DFT results

Boltzmann equation in PET-MAD, on a structure that the potential relaxed and DFT didn't run on Pb7Bi4Te11Se2 (P-1), temperature: 300 finished: mean lattice thermal conductivity at 300 K by the Boltzmann equation in a learned potential = 0.69 W/(m K), lattice thermal conductivity in its best direction at 300 K by the Boltzmann equation in a learned potential = 0.78 W/(m K), lattice thermal conductivity in its worst direction at 300 K by the Boltzmann equation in a learned potential = 0.63 W/(m K), ratio of the best direction's lattice thermal conductivity to the worst's at 300 K by the Boltzmann equation in a learned potential = 1.25, mean lattice thermal conductivity with one isotope of each element at 300 K by the Boltzmann equation in a learned potential = 0.69 W/(m K), mean width of the phonons, as a share of their frequency, at 300 K by the Boltzmann equation in a learned potential = 5.71 %
Boltzmann equation in PET-MAD, on a structure that the potential relaxed and DFT didn't run on aluminum tantalate (I41md), temperature: 300 finished: mean lattice thermal conductivity at 300 K by the Boltzmann equation in a learned potential = 10.49 W/(m K), lattice thermal conductivity in its best direction at 300 K by the Boltzmann equation in a learned potential = 13.34 W/(m K), lattice thermal conductivity in its worst direction at 300 K by the Boltzmann equation in a learned potential = 9.06 W/(m K), ratio of the best direction's lattice thermal conductivity to the worst's at 300 K by the Boltzmann equation in a learned potential = 1.47, mean lattice thermal conductivity with one isotope of each element at 300 K by the Boltzmann equation in a learned potential = 10.49 W/(m K), mean width of the phonons, as a share of their frequency, at 300 K by the Boltzmann equation in a learned potential = 1.87 % [experiment: AlTaO4 (C2/m): thermal conductivity 3.9 W/(m K) (polycrystal, 94.5% dense, 298 K, laser flash with DSC heat capacity)]
Boltzmann equation in PET-OMat, on a structure that the potential relaxed and DFT didn't run on CuMgPd2O4 (F222), temperature: 300 finished: mean lattice thermal conductivity at 300 K by the Boltzmann equation in a learned potential = 29.37 W/(m K), lattice thermal conductivity in its best direction at 300 K by the Boltzmann equation in a learned potential = 31.34 W/(m K), lattice thermal conductivity in its worst direction at 300 K by the Boltzmann equation in a learned potential = 27.80 W/(m K), ratio of the best direction's lattice thermal conductivity to the worst's at 300 K by the Boltzmann equation in a learned potential = 1.13, mean lattice thermal conductivity with one isotope of each element at 300 K by the Boltzmann equation in a learned potential = 30.66 W/(m K), mean width of the phonons, as a share of their frequency, at 300 K by the Boltzmann equation in a learned potential = 0.90 %
Boltzmann equation in PET-MAD, on a structure that the potential relaxed and DFT didn't run on Ga2Se5 (C2), temperature: 300 finished: mean lattice thermal conductivity at 300 K by the Boltzmann equation in a learned potential = 3.23 W/(m K), lattice thermal conductivity in its best direction at 300 K by the Boltzmann equation in a learned potential = 7.48 W/(m K), lattice thermal conductivity in its worst direction at 300 K by the Boltzmann equation in a learned potential = 0.37 W/(m K), ratio of the best direction's lattice thermal conductivity to the worst's at 300 K by the Boltzmann equation in a learned potential = 20.15, mean lattice thermal conductivity with one isotope of each element at 300 K by the Boltzmann equation in a learned potential = 3.28 W/(m K), mean width of the phonons, as a share of their frequency, at 300 K by the Boltzmann equation in a learned potential = 1.79 %
Boltzmann equation in PET-MAD, on a structure that the potential relaxed and DFT didn't run on HgGa2SiAs4 (I-42m), temperature: 300, grain: 50 finished: mean lattice thermal conductivity at 300 K by the Boltzmann equation in a learned potential = 8.53 W/(m K), lattice thermal conductivity in its best direction at 300 K by the Boltzmann equation in a learned potential = 8.97 W/(m K), lattice thermal conductivity in its worst direction at 300 K by the Boltzmann equation in a learned potential = 7.65 W/(m K), ratio of the best direction's lattice thermal conductivity to the worst's at 300 K by the Boltzmann equation in a learned potential = 1.17, mean lattice thermal conductivity with one isotope of each element at 300 K by the Boltzmann equation in a learned potential = 8.62 W/(m K), mean width of the phonons, as a share of their frequency, at 300 K by the Boltzmann equation in a learned potential = 0.90 %
Boltzmann equation in PET-OMat, on a structure that the potential relaxed and DFT didn't run on Rb2Mn3Te4 (Ibam), temperature: 300 (remark: without scattering by spins) finished: mean lattice thermal conductivity at 300 K by the Boltzmann equation in a learned potential = 0.50 W/(m K), lattice thermal conductivity in its best direction at 300 K by the Boltzmann equation in a learned potential = 0.64 W/(m K), lattice thermal conductivity in its worst direction at 300 K by the Boltzmann equation in a learned potential = 0.27 W/(m K), ratio of the best direction's lattice thermal conductivity to the worst's at 300 K by the Boltzmann equation in a learned potential = 2.37, mean lattice thermal conductivity with one isotope of each element at 300 K by the Boltzmann equation in a learned potential = 0.50 W/(m K), lattice thermal conductivity along a at 300 K by the Boltzmann equation in a learned potential = 0.64 W/(m K)
Boltzmann equation in PET-MAD, on a structure that the potential relaxed and DFT didn't run on CsInTeBr2O3 (P-1), temperature: 300 finished: mean lattice thermal conductivity at 300 K by the Boltzmann equation in a learned potential = 0.46 W/(m K), lattice thermal conductivity in its best direction at 300 K by the Boltzmann equation in a learned potential = 0.63 W/(m K), lattice thermal conductivity in its worst direction at 300 K by the Boltzmann equation in a learned potential = 0.29 W/(m K), ratio of the best direction's lattice thermal conductivity to the worst's at 300 K by the Boltzmann equation in a learned potential = 2.16, mean lattice thermal conductivity with one isotope of each element at 300 K by the Boltzmann equation in a learned potential = 0.46 W/(m K), mean width of the phonons, as a share of their frequency, at 300 K by the Boltzmann equation in a learned potential = 6.84 %
Boltzmann equation in PET-MAD, on a structure that the potential relaxed and DFT didn't run on Y3GaO6 (R-3), temperature: 300 finished: mean lattice thermal conductivity at 300 K by the Boltzmann equation in a learned potential = 8.56 W/(m K), lattice thermal conductivity in its best direction at 300 K by the Boltzmann equation in a learned potential = 8.85 W/(m K), lattice thermal conductivity in its worst direction at 300 K by the Boltzmann equation in a learned potential = 7.96 W/(m K), ratio of the best direction's lattice thermal conductivity to the worst's at 300 K by the Boltzmann equation in a learned potential = 1.11, mean lattice thermal conductivity with one isotope of each element at 300 K by the Boltzmann equation in a learned potential = 8.57 W/(m K), mean width of the phonons, as a share of their frequency, at 300 K by the Boltzmann equation in a learned potential = 2.00 %
Boltzmann equation in PET-OMat, on a structure that the potential relaxed and DFT didn't run on CeThPO2 (P3m1), temperature: 300 finished: mean lattice thermal conductivity at 300 K by the Boltzmann equation in a learned potential = 6.48 W/(m K), lattice thermal conductivity in its best direction at 300 K by the Boltzmann equation in a learned potential = 6.75 W/(m K), lattice thermal conductivity in its worst direction at 300 K by the Boltzmann equation in a learned potential = 5.95 W/(m K), ratio of the best direction's lattice thermal conductivity to the worst's at 300 K by the Boltzmann equation in a learned potential = 1.13, mean lattice thermal conductivity with one isotope of each element at 300 K by the Boltzmann equation in a learned potential = 6.49 W/(m K), mean width of the phonons, as a share of their frequency, at 300 K by the Boltzmann equation in a learned potential = 2.00 %
Boltzmann equation in PET-MAD, on a structure that the potential relaxed and DFT didn't run on RbSrBi (P4/nmm), temperature: 300 finished: mean lattice thermal conductivity at 300 K by the Boltzmann equation in a learned potential = 0.76 W/(m K), lattice thermal conductivity in its best direction at 300 K by the Boltzmann equation in a learned potential = 0.89 W/(m K), lattice thermal conductivity in its worst direction at 300 K by the Boltzmann equation in a learned potential = 0.49 W/(m K), ratio of the best direction's lattice thermal conductivity to the worst's at 300 K by the Boltzmann equation in a learned potential = 1.83, mean lattice thermal conductivity with one isotope of each element at 300 K by the Boltzmann equation in a learned potential = 0.76 W/(m K), mean width of the phonons, as a share of their frequency, at 300 K by the Boltzmann equation in a learned potential = 4.20 %
Boltzmann equation in PET-MAD, on a structure that the potential relaxed and DFT didn't run on osmium diphosphide (Pnnm), temperature: 300 finished: mean lattice thermal conductivity at 300 K by the Boltzmann equation in a learned potential = 36.50 W/(m K), lattice thermal conductivity in its best direction at 300 K by the Boltzmann equation in a learned potential = 37.64 W/(m K), lattice thermal conductivity in its worst direction at 300 K by the Boltzmann equation in a learned potential = 35.46 W/(m K), ratio of the best direction's lattice thermal conductivity to the worst's at 300 K by the Boltzmann equation in a learned potential = 1.06, mean lattice thermal conductivity with one isotope of each element at 300 K by the Boltzmann equation in a learned potential = 37.18 W/(m K), mean width of the phonons, as a share of their frequency, at 300 K by the Boltzmann equation in a learned potential = 0.56 %
Boltzmann equation in PET-OMat, on a structure that the potential relaxed and DFT didn't run on zinc chromite (Fd-3m), temperature: 300 finished: mean lattice thermal conductivity at 300 K by the Boltzmann equation in a learned potential = 36.62 W/(m K), lattice thermal conductivity in its best direction at 300 K by the Boltzmann equation in a learned potential = 36.62 W/(m K), lattice thermal conductivity in its worst direction at 300 K by the Boltzmann equation in a learned potential = 36.62 W/(m K), ratio of the best direction's lattice thermal conductivity to the worst's at 300 K by the Boltzmann equation in a learned potential = 1.00, mean lattice thermal conductivity with one isotope of each element at 300 K by the Boltzmann equation in a learned potential = 37.99 W/(m K), mean width of the phonons, as a share of their frequency, at 300 K by the Boltzmann equation in a learned potential = 0.57 %
Boltzmann equation in PET-MAD, on a structure that the potential relaxed and DFT didn't run on Zn3Ga4N6 (P21/c), temperature: 300 finished: mean lattice thermal conductivity at 300 K by the Boltzmann equation in a learned potential = 23.66 W/(m K), lattice thermal conductivity in its best direction at 300 K by the Boltzmann equation in a learned potential = 39.31 W/(m K), lattice thermal conductivity in its worst direction at 300 K by the Boltzmann equation in a learned potential = 8.72 W/(m K), ratio of the best direction's lattice thermal conductivity to the worst's at 300 K by the Boltzmann equation in a learned potential = 4.51, mean lattice thermal conductivity with one isotope of each element at 300 K by the Boltzmann equation in a learned potential = 27.63 W/(m K), mean width of the phonons, as a share of their frequency, at 300 K by the Boltzmann equation in a learned potential = 0.49 %
Boltzmann equation in PET-MAD, on a structure that the potential relaxed and DFT didn't run on NaTlZn3O4 (P21/c), temperature: 300 finished: mean lattice thermal conductivity at 300 K by the Boltzmann equation in a learned potential = 0.84 W/(m K), lattice thermal conductivity in its best direction at 300 K by the Boltzmann equation in a learned potential = 0.97 W/(m K), lattice thermal conductivity in its worst direction at 300 K by the Boltzmann equation in a learned potential = 0.76 W/(m K), ratio of the best direction's lattice thermal conductivity to the worst's at 300 K by the Boltzmann equation in a learned potential = 1.28, mean lattice thermal conductivity with one isotope of each element at 300 K by the Boltzmann equation in a learned potential = 0.84 W/(m K), mean width of the phonons, as a share of their frequency, at 300 K by the Boltzmann equation in a learned potential = 5.41 %
Boltzmann equation in PET-MAD, on a structure that the potential relaxed and DFT didn't run on RbAgCdTe2 (Pnma), temperature: 300 finished: mean lattice thermal conductivity at 300 K by the Boltzmann equation in a learned potential = 0.43 W/(m K), lattice thermal conductivity in its best direction at 300 K by the Boltzmann equation in a learned potential = 0.50 W/(m K), lattice thermal conductivity in its worst direction at 300 K by the Boltzmann equation in a learned potential = 0.38 W/(m K), ratio of the best direction's lattice thermal conductivity to the worst's at 300 K by the Boltzmann equation in a learned potential = 1.30, mean lattice thermal conductivity with one isotope of each element at 300 K by the Boltzmann equation in a learned potential = 0.43 W/(m K), mean width of the phonons, as a share of their frequency, at 300 K by the Boltzmann equation in a learned potential = 6.75 %
Boltzmann equation in PET-MAD, on a structure that the potential relaxed and DFT didn't run on Fe8Os8Al28Si3 (P2), temperature: 300 finished: mean lattice thermal conductivity at 300 K by the Boltzmann equation in a learned potential = 5.15 W/(m K), lattice thermal conductivity in its best direction at 300 K by the Boltzmann equation in a learned potential = 5.85 W/(m K), lattice thermal conductivity in its worst direction at 300 K by the Boltzmann equation in a learned potential = 4.69 W/(m K), ratio of the best direction's lattice thermal conductivity to the worst's at 300 K by the Boltzmann equation in a learned potential = 1.25, mean lattice thermal conductivity with one isotope of each element at 300 K by the Boltzmann equation in a learned potential = 5.16 W/(m K), mean width of the phonons, as a share of their frequency, at 300 K by the Boltzmann equation in a learned potential = 1.20 %
Boltzmann equation in PET-MAD, on a structure that the potential relaxed and DFT didn't run on BeInAsTe (Pmm2), temperature: 300 finished: mean lattice thermal conductivity at 300 K by the Boltzmann equation in a learned potential = 13.27 W/(m K), lattice thermal conductivity in its best direction at 300 K by the Boltzmann equation in a learned potential = 17.05 W/(m K), lattice thermal conductivity in its worst direction at 300 K by the Boltzmann equation in a learned potential = 10.97 W/(m K), ratio of the best direction's lattice thermal conductivity to the worst's at 300 K by the Boltzmann equation in a learned potential = 1.55, mean lattice thermal conductivity with one isotope of each element at 300 K by the Boltzmann equation in a learned potential = 13.85 W/(m K), mean width of the phonons, as a share of their frequency, at 300 K by the Boltzmann equation in a learned potential = 0.67 %
Boltzmann equation in PET-MAD, on a structure that the potential relaxed and DFT didn't run on SnSe2 (Fd-3m), temperature: 300 finished: mean lattice thermal conductivity at 300 K by the Boltzmann equation in a learned potential = 3.58 W/(m K), lattice thermal conductivity in its best direction at 300 K by the Boltzmann equation in a learned potential = 3.58 W/(m K), lattice thermal conductivity in its worst direction at 300 K by the Boltzmann equation in a learned potential = 3.58 W/(m K), ratio of the best direction's lattice thermal conductivity to the worst's at 300 K by the Boltzmann equation in a learned potential = 1.00, mean lattice thermal conductivity with one isotope of each element at 300 K by the Boltzmann equation in a learned potential = 3.65 W/(m K), mean width of the phonons, as a share of their frequency, at 300 K by the Boltzmann equation in a learned potential = 1.70 % [experiment: SnSe2 (P-3m1): thermal conductivity 0.9 W/(m K) (single crystal, along c, 300 K, laser flash)]
Boltzmann equation in PET-MAD, on a structure that the potential relaxed and DFT didn't run on scandium arsenate (I41/amd), temperature: 300 finished: mean lattice thermal conductivity at 300 K by the Boltzmann equation in a learned potential = 10.73 W/(m K), lattice thermal conductivity in its best direction at 300 K by the Boltzmann equation in a learned potential = 13.49 W/(m K), lattice thermal conductivity in its worst direction at 300 K by the Boltzmann equation in a learned potential = 9.35 W/(m K), ratio of the best direction's lattice thermal conductivity to the worst's at 300 K by the Boltzmann equation in a learned potential = 1.44, mean lattice thermal conductivity with one isotope of each element at 300 K by the Boltzmann equation in a learned potential = 10.75 W/(m K), mean width of the phonons, as a share of their frequency, at 300 K by the Boltzmann equation in a learned potential = 1.55 %
Boltzmann equation in PET-MAD, on a structure that the potential relaxed and DFT didn't run on Be2ZnAs2 (P-4m2), temperature: 300 finished: mean lattice thermal conductivity at 300 K by the Boltzmann equation in a learned potential = 6.50 W/(m K), lattice thermal conductivity in its best direction at 300 K by the Boltzmann equation in a learned potential = 7.37 W/(m K), lattice thermal conductivity in its worst direction at 300 K by the Boltzmann equation in a learned potential = 4.76 W/(m K), ratio of the best direction's lattice thermal conductivity to the worst's at 300 K by the Boltzmann equation in a learned potential = 1.55, mean lattice thermal conductivity with one isotope of each element at 300 K by the Boltzmann equation in a learned potential = 6.56 W/(m K), mean width of the phonons, as a share of their frequency, at 300 K by the Boltzmann equation in a learned potential = 2.76 %
Boltzmann equation in PET-MAD, on a structure that the potential relaxed and DFT didn't run on BaAlSiH (P3m1), temperature: 300 finished: mean lattice thermal conductivity at 300 K by the Boltzmann equation in a learned potential = 10.12 W/(m K), lattice thermal conductivity in its best direction at 300 K by the Boltzmann equation in a learned potential = 11.31 W/(m K), lattice thermal conductivity in its worst direction at 300 K by the Boltzmann equation in a learned potential = 7.74 W/(m K), ratio of the best direction's lattice thermal conductivity to the worst's at 300 K by the Boltzmann equation in a learned potential = 1.46, mean lattice thermal conductivity with one isotope of each element at 300 K by the Boltzmann equation in a learned potential = 10.25 W/(m K), mean width of the phonons, as a share of their frequency, at 300 K by the Boltzmann equation in a learned potential = 1.05 %
Boltzmann equation in PET-MAD, on a structure that the potential relaxed and DFT didn't run on hafnium oxide (I41/amd), temperature: 300, grain: 20 finished: mean lattice thermal conductivity at 300 K by the Boltzmann equation in a learned potential = 13.44 W/(m K), lattice thermal conductivity in its best direction at 300 K by the Boltzmann equation in a learned potential = 16.22 W/(m K), lattice thermal conductivity in its worst direction at 300 K by the Boltzmann equation in a learned potential = 7.87 W/(m K), ratio of the best direction's lattice thermal conductivity to the worst's at 300 K by the Boltzmann equation in a learned potential = 2.06, mean lattice thermal conductivity with one isotope of each element at 300 K by the Boltzmann equation in a learned potential = 13.48 W/(m K), mean width of the phonons, as a share of their frequency, at 300 K by the Boltzmann equation in a learned potential = 1.70 % [experiment: HfO2 (phase not stated): thermal conductivity 1.1 W/(m K) (298 K)]
Boltzmann equation in PET-MAD, on a structure that the potential relaxed and DFT didn't run on KBiTe2 (Fd-3m), temperature: 300 finished: mean lattice thermal conductivity at 300 K by the Boltzmann equation in a learned potential = 0.83 W/(m K), lattice thermal conductivity in its best direction at 300 K by the Boltzmann equation in a learned potential = 0.83 W/(m K), lattice thermal conductivity in its worst direction at 300 K by the Boltzmann equation in a learned potential = 0.83 W/(m K), ratio of the best direction's lattice thermal conductivity to the worst's at 300 K by the Boltzmann equation in a learned potential = 1.00, mean lattice thermal conductivity with one isotope of each element at 300 K by the Boltzmann equation in a learned potential = 0.83 W/(m K), mean width of the phonons, as a share of their frequency, at 300 K by the Boltzmann equation in a learned potential = 7.21 %
Boltzmann equation in PET-MAD, on a structure that the potential relaxed and DFT didn't run on lithium niobite (P63/mmc), temperature: 300 finished: mean lattice thermal conductivity at 300 K by the Boltzmann equation in a learned potential = 13.60 W/(m K), lattice thermal conductivity in its best direction at 300 K by the Boltzmann equation in a learned potential = 17.98 W/(m K), lattice thermal conductivity in its worst direction at 300 K by the Boltzmann equation in a learned potential = 4.83 W/(m K), ratio of the best direction's lattice thermal conductivity to the worst's at 300 K by the Boltzmann equation in a learned potential = 3.72, mean lattice thermal conductivity with one isotope of each element at 300 K by the Boltzmann equation in a learned potential = 13.68 W/(m K), mean width of the phonons, as a share of their frequency, at 300 K by the Boltzmann equation in a learned potential = 2.39 %
Boltzmann equation in PET-MAD, on a structure that the potential relaxed and DFT didn't run on K2ZnV2O7 (P-421m), temperature: 300 finished: mean lattice thermal conductivity at 300 K by the Boltzmann equation in a learned potential = 0.87 W/(m K), lattice thermal conductivity in its best direction at 300 K by the Boltzmann equation in a learned potential = 1.01 W/(m K), lattice thermal conductivity in its worst direction at 300 K by the Boltzmann equation in a learned potential = 0.57 W/(m K), ratio of the best direction's lattice thermal conductivity to the worst's at 300 K by the Boltzmann equation in a learned potential = 1.77, mean lattice thermal conductivity with one isotope of each element at 300 K by the Boltzmann equation in a learned potential = 0.87 W/(m K), mean width of the phonons, as a share of their frequency, at 300 K by the Boltzmann equation in a learned potential = 6.68 %
Boltzmann equation in PET-OMat, on a structure that the potential relaxed and DFT didn't run on MgCo2As2O8 (C2/m), temperature: 300 finished: mean lattice thermal conductivity at 300 K by the Boltzmann equation in a learned potential = 7.85 W/(m K), lattice thermal conductivity in its best direction at 300 K by the Boltzmann equation in a learned potential = 8.58 W/(m K), lattice thermal conductivity in its worst direction at 300 K by the Boltzmann equation in a learned potential = 7.47 W/(m K), ratio of the best direction's lattice thermal conductivity to the worst's at 300 K by the Boltzmann equation in a learned potential = 1.15, mean lattice thermal conductivity with one isotope of each element at 300 K by the Boltzmann equation in a learned potential = 7.86 W/(m K), mean width of the phonons, as a share of their frequency, at 300 K by the Boltzmann equation in a learned potential = 1.70 %
Boltzmann equation in PET-MAD, on a structure that the potential relaxed and DFT didn't run on AuGa5Te8 (P-42m), temperature: 300 finished: mean lattice thermal conductivity at 300 K by the Boltzmann equation in a learned potential = 0.58 W/(m K), lattice thermal conductivity in its best direction at 300 K by the Boltzmann equation in a learned potential = 0.78 W/(m K), lattice thermal conductivity in its worst direction at 300 K by the Boltzmann equation in a learned potential = 0.20 W/(m K), ratio of the best direction's lattice thermal conductivity to the worst's at 300 K by the Boltzmann equation in a learned potential = 3.97, mean lattice thermal conductivity with one isotope of each element at 300 K by the Boltzmann equation in a learned potential = 0.59 W/(m K), mean width of the phonons, as a share of their frequency, at 300 K by the Boltzmann equation in a learned potential = 6.69 %
Boltzmann equation in PET-MAD, on a structure that the potential relaxed and DFT didn't run on ZnWN2 (P63mc), temperature: 300 finished: mean lattice thermal conductivity at 300 K by the Boltzmann equation in a learned potential = 24.95 W/(m K), lattice thermal conductivity in its best direction at 300 K by the Boltzmann equation in a learned potential = 32.25 W/(m K), lattice thermal conductivity in its worst direction at 300 K by the Boltzmann equation in a learned potential = 10.34 W/(m K), ratio of the best direction's lattice thermal conductivity to the worst's at 300 K by the Boltzmann equation in a learned potential = 3.12, mean lattice thermal conductivity with one isotope of each element at 300 K by the Boltzmann equation in a learned potential = 27.11 W/(m K), mean width of the phonons, as a share of their frequency, at 300 K by the Boltzmann equation in a learned potential = 1.31 %
Boltzmann equation in PET-MAD, on a structure that the potential relaxed and DFT didn't run on CuScSe2 (R3m), temperature: 300 finished: mean lattice thermal conductivity at 300 K by the Boltzmann equation in a learned potential = 3.26 W/(m K), lattice thermal conductivity in its best direction at 300 K by the Boltzmann equation in a learned potential = 3.45 W/(m K), lattice thermal conductivity in its worst direction at 300 K by the Boltzmann equation in a learned potential = 2.90 W/(m K), ratio of the best direction's lattice thermal conductivity to the worst's at 300 K by the Boltzmann equation in a learned potential = 1.19, mean lattice thermal conductivity with one isotope of each element at 300 K by the Boltzmann equation in a learned potential = 3.28 W/(m K), mean width of the phonons, as a share of their frequency, at 300 K by the Boltzmann equation in a learned potential = 4.60 %
Boltzmann equation in PET-MAD, on a structure that the potential relaxed and DFT didn't run on Al2SbTe (P-3m1), temperature: 300 finished: mean lattice thermal conductivity at 300 K by the Boltzmann equation in a learned potential = 16.54 W/(m K), lattice thermal conductivity in its best direction at 300 K by the Boltzmann equation in a learned potential = 24.31 W/(m K), lattice thermal conductivity in its worst direction at 300 K by the Boltzmann equation in a learned potential = 0.99 W/(m K), ratio of the best direction's lattice thermal conductivity to the worst's at 300 K by the Boltzmann equation in a learned potential = 24.56, mean lattice thermal conductivity with one isotope of each element at 300 K by the Boltzmann equation in a learned potential = 17.61 W/(m K), mean width of the phonons, as a share of their frequency, at 300 K by the Boltzmann equation in a learned potential = 0.50 %
Boltzmann equation in PET-MAD, on a structure that the potential relaxed and DFT didn't run on Be7SiN6 (P-4m2), temperature: 300 finished: mean lattice thermal conductivity at 300 K by the Boltzmann equation in a learned potential = 28.42 W/(m K), lattice thermal conductivity in its best direction at 300 K by the Boltzmann equation in a learned potential = 36.91 W/(m K), lattice thermal conductivity in its worst direction at 300 K by the Boltzmann equation in a learned potential = 11.44 W/(m K), ratio of the best direction's lattice thermal conductivity to the worst's at 300 K by the Boltzmann equation in a learned potential = 3.23, mean lattice thermal conductivity with one isotope of each element at 300 K by the Boltzmann equation in a learned potential = 28.54 W/(m K), mean width of the phonons, as a share of their frequency, at 300 K by the Boltzmann equation in a learned potential = 1.10 %
Boltzmann equation in PET-OMat, on a structure that the potential relaxed and DFT didn't run on MnSb2O4 (P42/mbc), temperature: 300 finished: mean lattice thermal conductivity at 300 K by the Boltzmann equation in a learned potential = 1.53 W/(m K), lattice thermal conductivity in its best direction at 300 K by the Boltzmann equation in a learned potential = 1.87 W/(m K), lattice thermal conductivity in its worst direction at 300 K by the Boltzmann equation in a learned potential = 1.36 W/(m K), ratio of the best direction's lattice thermal conductivity to the worst's at 300 K by the Boltzmann equation in a learned potential = 1.37, mean lattice thermal conductivity with one isotope of each element at 300 K by the Boltzmann equation in a learned potential = 1.53 W/(m K), mean width of the phonons, as a share of their frequency, at 300 K by the Boltzmann equation in a learned potential = 3.90 %